Calculated properties

compound, symmetry, method, volume [A^3/atom], experiment
Zr3Nb2Sn2Si, I4/m, r2SCAN, 19.9, -
tetragonal Mg₂WFe, "P4/nmm, no. 129", r2SCAN, 18.2, -
monoclinic BaSrCu₂S₃, "P2₁, no. 4", HSE06, 22.3, -
tetragonal Fe₃RuAl₄, "I4/mmm, no. 139", r2SCAN, 12.8, -
trigonal CaCo₃Cu₅, "P3m1, no. 156", r2SCAN, 13.3, -
hexagonal PuCuHg, "P6₃/mmc, no. 194", r2SCAN, 20.2, -
rhombohedral Ba₂Sn₂Te, "R3̄m, no. 166", r2SCAN, 38.8, -
monoclinic Sr₅GeP₂, "P2₁/c, no. 14", r2SCAN, 33.1, -
ilmenite AgSbO₃, -, r2SCAN+rVV10, 13.6, "AgSbO3 (Fd-3m): volume = 13.44 Å³/atom (298 K, diffraction)"
monoclinic FePdSnGeS₄, "P2₁, no. 4", r2SCAN+rVV10, 17.6, -
Na4Zr2Ge3O12, R-3c, HSE06, 13.9, Na4Zr2Ge3O12 (R-3): volume = 13.77 Å³/atom (diffraction)
tetragonal Cu₄(SO₄)Se, "P4/nbm, no. 125", r2SCAN+rVV10, 13.6, -
BaIr5B3, C2, r2SCAN, 15.3, -
tetragonal Ti₃CrC, "P4̄m2, no. 115", r2SCAN, 14.1, -
triclinic Ag₂IrWO₆, "P1̄, no. 2", r2SCAN, 13.6, -
cubic V₄Si, "P2₁3, no. 198", r2SCAN, 13.2, -